Compound & Symmetry & Case & experiment & Functional & Remark & Result \\
\hline
triclinic C$_{4}$H$_{12}$F$_{4}$O$_{2}$Se$_{2}$Sn$_{2}$ & #2 & +2.4% strain applied along the [100] axis & - & r2SCAN+D3(BJ) & - & electron band mass 1.81 m₀ \\
tetragonal TiFe$_{2}$In & #123 & - & - & LDA & - & magnetic moment per atom 0.22 μ_B/atom \\
stannite Ag$_{2}$ZnSiSe$_{4}$ & - & - & - & optPBE-vdW & - & ΔE$_{f}$ -0.34 eV per atom \\
trigonal InSnO$_{3}$ & #162 & -1.6% equibiaxial strain in (0001) & - & PBEsol & - & atomic volume 16.8 Å^3/atom \\
Au8Cd3 & C2/m & on the lattice of Au8Ag3 & - & PBEsol & - & N(E) within ~0.4 eV of E$_{F}$ 0.277 states/eV per atom \\
B2 IrAl & #221 & pressure: 8 GPa & - & WC & - & N(E) within ~0.2 eV of E$_{F}$ 0.281 states/eV per atom; average Fermi velocity 4.369 10⁵ m/s \\
rhombohedral PtCoO$_{2}$ & #166 & - & - & WC & - & N(E) within ~0.2 eV of E$_{F}$ 0.175 states/eV per atom; average Fermi velocity 6.099 10⁵ m/s \\
rhombohedral SrPbO$_{3}$ & #167 & - & SrPbO3 (Pnma): volume 14.54 Å³/atom (diffraction) & AM05 & - & atomic volume 14.9 Å^3/atom \\
tetragonal Ba$_{9}$Ge$_{4}$O & #87 & +1.5% strain applied along the [001] axis & - & PBEsol & - & atomic volume 35.1 Å^3/atom \\
hexagonal YAuPb & #194 & in the unit cell of YCuPb & - & HSE06 & - & N(E) within ~0.2 eV of E$_{F}$ 0.308 states/eV per atom \\
orthorhombic CsMg$_{2}$Cu$_{2}$As$_{3}$ & #47 & pressure: 1 GPa & - & AM05 & - & N(E) within ~0.2 eV of E$_{F}$ 0.475 states/eV per atom \\
tetragonal Co$_{4}$Ni$_{3}$Ga & #139 & - & - & PBEsol & - & unit cell dimension a 3.455 Å; c 14.31 Å; crystallographic density D$_{x}$ 9.364 g/cc; average nearest-neighbour interatomic distance 2.437 Å; minimum first-shell coordination distance d$_{min}$ of Co 2.435 Å; longest center-to-vertex distance in the Co coordination polyhedron 2.527 Å \\
trigonal ScCu$_{3}$P$_{2}$ & #164 & - & - & r2SCAN+rVV10+SOC & - & atomic volume 13.7 Å^3/atom \\
monoclinic Ga$_{4}$SnSb$_{2}$Te & #8 & - & - & r2SCAN+SOC & doubtful: it includes the strain energy of another functional's geometry & ΔE$_{f}$ -0.18 eV per atom \\
orthorhombic Co$_{2}$AuAl$_{4}$ & #44 & - & - & HSE03 & - & atomic volume 13.6 Å^3/atom \\
tetragonal CoNiP & #129 & +3% equibiaxial strain in (100), other strain components zero & - & r2SCAN & - & direction-averaged in-plane stress σ$_{ip}$ (positive for tension) 14.12 GPa \\
orthorhombic WAu$_{5}$ & #65 & - & - & HISS & - & atomic volume 17.0 Å^3/atom \\
monoclinic MgV$_{2}$O$_{2}$F$_{8}$ & #12 & pressure: 1 GPa & - & HSE06 & - & calculated lowest direct band-gap energy E$_{dir}$ 5.199 eV \\
A15 Nb3Sn & Pm-3n & - & volume 18.64 Å³/atom (diffraction) & HSE06 & - & atomic volume 18.5 Å^3/atom \\
triclinic C$_{4}$H$_{5}$Cl$_{3}$O$_{3}$ & #2 & pressure: 6 GPa & - & rVV10 & - & atomic volume 9.9 Å^3/atom \\
Fe3B & Pnma & +2% biaxial strain in the (010) plane, other dimensions held & - & PBEsol+DMFT & - & largest screened d-shell local moment in the paramagnetic phase 1.422 Bohr magnetons; largest instantaneous d-shell magnetic moment 2.184 Bohr magnetons; quasiparticle mass enhancement 2.625 \\
Nb$_{2}$SC MAX phase & - & - & band gap 0 eV (a metal, no gap) & WC & - & calculated bandgap energy 0.00 eV \\
hexagonal ScTl$_{3}$C$_{3}$ & #194 & - & - & HSE12s & - & N(E) within ~0.4 eV of E$_{F}$ 0.047 states/eV per atom \\
monoclinic Ba$_{2}$Ti$_{2}$SnO$_{8}$ & #12 & - & - & r2SCAN+rVV10 & doubtful & electron band mass 2.65 m₀ \\